CuRuO2 [R-3m, rhombohedral], (11-20) surface by LDA => vacuum work function 4.76 eV
Pt, (331) surface by r2SCAN => surface energy 1.90 J/m²; vs expt.: Pt (Fm-3m): mean surface energy 2.49 J/m² (by extrapolating the liquid's surface tension to 0 K)
Ba7Ca8SnO16 [Pmn2_1, orthorhombic], compare: mixture by RPBE => V_RPBE 18.86 Å^3/atom, RPBE formation energy -2.437 eV per atom
ordered SnSe1.5S0.5 [Pmmn, orthorhombic] by r2SCAN+rVV10 => cell volume per atom 28.4 Å^3/atom
Zn2TiO4 [I-42d] by HSE06 => theoretical smallest valence-to-conduction band separation at the same k-point 4.97 eV, calculated density 4.55 g/cm^3, energy above the convex hull of competing phases 39 meV atom⁻¹; vs expt.: Zn2TiO4 (cubic inverse spinel, Fd-3m): optical gap 3.44 eV (direct Tauc plot, phase assigned within multiphase powder, diffuse reflectance Tauc plot); Zn2TiO4 (spinel, Fd-3m): density 5.12 g/cm³
Hf5As4 [P6_3/mcm, hexagonal] by r2SCAN => cell volume per atom 18.2 Å^3/atom
SbB3N3Br3 [Pmn21], start: r²SCAN by GW (G₀W₀@r2SCAN) => theoretical energy gap 4.20 eV
L12 Ti3Al [Pm-3m] by r2SCAN => magnetic moment per atom 0.00 μB/atom
V2O5 [P4/n, tetragonal] by r2SCAN+rVV10 => calculated density 3.58 g/cm^3, energy above the convex hull of competing phases -63 meV atom⁻¹, crystal binding energy relative to isolated atoms 5.95 eV per atom; vs expt.: V2O5 (Pmmn): cohesive energy 5.68 eV per atom (atomization enthalpy at 298 K, from measured heats, thermochemical cycle); V2O5 (rhombic, Pmmn): density 3.357 g/cm³ (291 K)
MnFe4Si3 [Im-3m, cubic], V(Fe)^×, Fe-rich conditions by r2SCAN => formation energy 0.78 eV
ScGe2 [Cmcm, orthorhombic], (061) surface by r2SCAN (remark: perhaps lowered by a distortion) => surface energy 1.18 J/m²
Ba5In3HfTa3O18 [P2/m, monoclinic] by r2SCAN => calculated density 7.94 g/cm^3, energy above the convex hull of competing phases 31 meV atom⁻¹, crystal binding energy relative to isolated atoms 6.29 eV per atom